Compound  Symmetry  Theory  Volume per atom [Å3/atom]  measured
Cs$_{2}$Rb$_{2}$MoO$_{5}$  No. 5  r2SCAN  22.2  -
beta-Ag2Te  P21/c  HSE06  23.4  volume = 22.58 Å³/atom (295 K, diffraction)